Computed values

Crystal; Symmetry; Case; lab value; Method; Remark; Result
orthorhombic Hg5Te6Zn; #23; -; -; r2SCAN; doubtful: the cell and its end members may not have kept one structure; energy of mixing from ZnTe and HgTe in the P6422 structure -2.890 meV/atom
tetragonal BaPRu2Si; #107; -; -; r2SCAN; -; volume 20.2 Å³ per atom
tetragonal As4MgWZn2; #121; -; -; SOGGA11; -; volume 24.0 Å³ per atom
monoclinic O2Si; #5; +1.5% [100] uniaxial strain; "unstrained O2Si (quartz, P3121): refractive index 1.5418 (at 656.3 nm, 293 K); unstrained O2Si (α-quartz, P3121): exciton binding energy 0.6 eV (single crystal, approximate, absorption edge minus first exciton peak)"; HSE06+BSE; -; "binding energy of the lowest direct exciton 1.599 eV; refractive index at 589 nm with excitons 1.493"
tetragonal AgBr4Fr2I2Lu; #139; -; -; PET-MAD-S 1.6 (machine-learned potential); -; energy of formation -1.76 eV per atom
tetragonal BeCd3Se4; #121; -; -; PBEsol; -; calculated smallest direct gap 1.046 eV
rhombohedral F3O4SbSn3; #146; -; -; LDA; -; mean electron mass 1.24 electron masses
Ti2Ni2GeSi; R3m; -; -; PBEsol; -; lowest optical phonon at the zone centre (negative if imaginary) 95.42 cm⁻¹
monoclinic Cl2F2Nb; #13; under an applied pressure of 4.5 GPa; -; rVV10; -; density of states within about 0.2 eV of the Fermi level 1.036 states/eV per atom
Ga5P4Sb; Imm2; -; -; PET-MAD-S 1.6 (machine-learned potential); -; "lowest optical phonon at the zone centre (negative if imaginary) 63.19 cm⁻¹; mean lattice thermal conductivity at 300 K 28.76 W/(m K); mean lattice thermal conductivity at 300 K with a single isotope of each element 29.98 W/(m K)"
orthorhombic AgAl3; #63; -; -; LDA; -; density of states within about 0.2 eV of the Fermi level 0.353 states/eV per atom
Co2AlGe2; P-3m1; +2% biaxial strain in the (0001) plane; -; HSEsol+SOC; -; "density of states within about 0.2 eV of the Fermi level 0.258 states/eV per atom; energy relative to the unstrained cell 8.034 meV/atom; mean in-plane stress, positive in tension 4.787 GPa"
CaLaN4; C2; -; -; r2SCAN; -; energy of formation -0.82 eV per atom
ScSeF; P4/nmm; -; -; PET-MAD-S 1.6 (machine-learned potential); -; "elastic constant C44 40.87 GPa; Poisson's ratio (Hill average) 0.312; longitudinal speed of sound in a polycrystal 5.617 km/s; transverse speed of sound in a polycrystal 2.933 km/s; elastic Debye temperature 394.4 K"
CuAuF4; C2/m; -; -; r2SCAN+D3(BJ); doubtful: two programs disagree under rVV10; "mean distance to the nearest neighbour 1.924 Å; mean distance from Au to its 4 nearest neighbours 2.098 Å; mean distance from Cu to its 4 nearest neighbours 1.890 Å"
orthorhombic AlInMgSc; #47; -; -; r2SCAN; -; "density of states within about 0.2 eV of the Fermi level 0.307 states/eV per atom; mean Fermi velocity 7.602 10⁵ m/s; Drude plasma energy (mean over directions) 5.028 eV; resistivity times mean free path, ρλ (mean over directions) 16.29 10⁻¹⁶ Ω m²"
InTe; Fm-3m; +4.5% shear strain between [001] and [110]; unstrained InTe (I4/mcm): band gap 0.22 eV (polycrystal, optical absorption); HSE06; -; calculated band gap 0.00 eV
rhombohedral BiKSSe; #160; -; -; r2SCAN; -; energy of formation -0.92 eV per atom
monoclinic AsCoO4; #12; -; -; GW (G0W0 from r2SCAN); -; calculated band gap 3.11 eV
rhombohedral HgSe3Te2Zn4; #160; -; -; PET-MAD-S 1.6 (machine-learned potential); without LO-TO splitting; top optical phonon 231 cm⁻¹
tetragonal Ag2GeMgS4; #111; -; -; mBEEF; -; energy of formation -0.61 eV per atom
BaAg3Pb; I4mm; -; -; PBEsol; -; volume 26.0 Å³ per atom
Ti2Pt2GeC; R3m; -; -; LDA; without LO-TO splitting; top optical phonon 356 cm⁻¹
rhombohedral Pb3STe3Zn; #160; -; -; r2SCAN; -; mean electron mass 1.02 electron masses